Computed values

| Formula | Space group | lab value | Theory | Result |
|---|---|---|---|---|
| tetragonal CZTS | I-4 | volume = 20.02 Å³/atom (293 K, diffraction) | vdW-DF2 | cell volume per atom 23.0 Å³/atom |
| tetragonal Sr2Ni4CuSb3 | P-4m2 | - | HSE06 hybrid DFT | calculated E_gap 0.00 eV |